DFT results

hybrid DFT (HSE06) gives pentacopper silicide (Cu₅Si) [#189] a ΔEf of -0.05 eV/atom.
PET-OMAD-S (machine-learned potential) gives ZrSi₂O₆ [#162] an average volume per atom of 9.4 Å³/atom.
DFT-PBEsol predicts that Na2InAlSe3S [P1] has an average volume per atom of 26.8 Å³/atom.
DFT-PBEsol predicts that ordered Mg₀.₂₅Cd₀.₇₅Se₀.₇₅S₀.₂₅ [#160] has a harmonic average of the effective mass of holes over crystal directions of 0.277 m0, a highest Γ-point phonon frequency of the simulation cell of 318.2 cm-1, a mixing energy relative to MgCd₃S₄ and MgCd₃Se₄ in the P4̄3m structure of 4.188 meV per atom, a Hill-averaged shear modulus GH of 15.67 GPa, a polycrystalline Young's modulus (Hill) of 42.77 GPa and a Poisson's ratio (Hill) of 0.365.
rVV10 predicts that Sr₄AgAs [#10] has a bulk modulus of 18 GPa.
DFT (r2SCAN) gives lead tungsten oxide (PbWO₄) [#63] a ΔEf of -2.02 eV/atom. Experiment gives PbWO4 (I41/a) a formation enthalpy of -1.9369 eV/atom (298 K).
DFT (LDA) gives ordered NaAgSe₀.₅Te₀.₅ [#187] a ΔEf of -0.50 eV/atom.
hybrid DFT (HSE06) gives CuInTe2 [Cm] an average volume per atom of 30.6 Å³/atom. Experimentally, CuInTe2 (I-42d) has a volume of 29.33 Å³/atom (diffraction).